Computed values

At the PBEsol level, tetragonal intermetallic Fe2PtAl3 (P4/mmm) (-2% uniaxial strain along [100]) shows a near-Fermi-level density of states (DOS, window half-width ≈ 0.2 eV) of 0.692 states/eV per atom, a spin polarisation near the Fermi level of -40.46 %, a maximum spin magnetic moment on a single atom of 0.277 μ_B, a strain energy E_s of 1.618 meV/atom and a stress along the uniaxial loading direction (positive for tension) of -2.528 GPa. According to r2SCAN, orthorhombic SnReS4 (tin rhenium sulfide) (Pmma) (remark: doubtful: the cells may differ in a second way, such as a distortion that only some of them made, so their differences needn't come from the stated change) has a near-Fermi-level density of states (DOS, window half-width ≈ 0.4 eV) of 0.352 states/eV per atom. According to PBEsol, orthorhombic intermetallic AgAu2Al3In (Amm2) (on the lattice of AgCu2Al3In) has a calculated E_g of 0.00 eV. At the rVV10 level, C18H14O2Se2 (P-1) (on the lattice of C18H14O2S2) shows a calculated smallest valence-to-conduction band gap at the same k-point of 0.902 eV. According to HSE06+D3, orthorhombic C6H18AlCl3N2 (Pnma) (-1% uniaxial strain along [100]) has a unit-cell parameter a of 9.342 Å, a b of 9.918 Å, a c-axis lattice parameter of 12.88 Å, a density of 1.400 g/cm3, an average nearest-neighbour interatomic distance of 1.259 Å and a shortest Al–X distance (X in the first shell) of 2.163 Å. In the lab, C6H18AlCl3N2 (Pnma) shows a = 9.645, b = 9.994, c = 12.918 Å (203 K, diffraction, on the paper's own axes). According to PBEsol+SOC, cubic intermetallic Mn3Sn (Pm-3n) (remark: not the ground state) has a calculated E_g of 0.00 eV. Experimentally, Mn3Sn (P63/mmc) has a band gap of 0 eV (a metal, no gap). According to DD-r2SCANH, monoclinic Br3 Se1 (Cm) has a calculated smallest valence-to-conduction band gap at the same k-point of 2.898 eV. According to PBEsol, Zn4InPbSi2As8 (Amm2) (+2% uniaxial strain along [010]) has a calculated E_g of 0.00 eV. According to PET-OMat-S (machine-learned potential), TaPtS2Se2 (Pm) (remark: doubtful: it includes the strain energy of another functional's geometry) has a formation energy from the elements of -0.56 eV per atom. At the LDA level, tetragonal intermetallic Ti3AuIn2 (P4/mmm) (+3% biaxial strain in the (001) plane) shows a near-Fermi-level density of states (DOS, window half-width ≈ 0.2 eV) of 0.961 states/eV per atom. At the RS-DDH level, monoclinic Ba2Lu2O5 (barium lutetium oxide) (C2/m) shows a calculated E_g of 5.38 eV. At the PBEsol level, orthorhombic intermetallic LaCoSn4 (Cmcm) (on the lattice of LaCoIn4) shows a near-Fermi-level density of states (DOS, window half-width ≈ 0.4 eV) of 0.580 states/eV per atom. According to PBEsol, trigonal intermetallic BaSrZn6In (P-3m1) (P-3m1 order with 0% unlike pairs) has a near-Fermi-level density of states (DOS, window half-width ≈ 0.4 eV) of 0.471 states/eV per atom and a configurational energy (P3m1 ordering taken as zero) of -4.498 meV/atom. At the TASK level, orthorhombic BaMgLa2O5 (barium magnesium lanthanum oxide) (Immm) shows a m_e* of 0.89 m_0. At the BEEF-vdW level, rhombohedral SrGa2PtO6 (strontium gallium platinum oxide) (R-3) shows a V/N of 14.2 A^3/atom. At the rMS-RPBEl level, rhombohedral SrPdH6 (strontium palladium hydride) (R-3m) (on the lattice of SrNiH6) shows an onset energy of strong light absorption (abs. coeff. 10/μm) of 2.938 eV, a 589 nm reflectivity of 19.23 %, an index of refraction n for 589 nm light of 2.562, an extinction coefficient k at 589 nm of 0.000, an index of refraction n for 193 nm light of 1.511 and an extinction coefficient k at 193 nm of 0.895.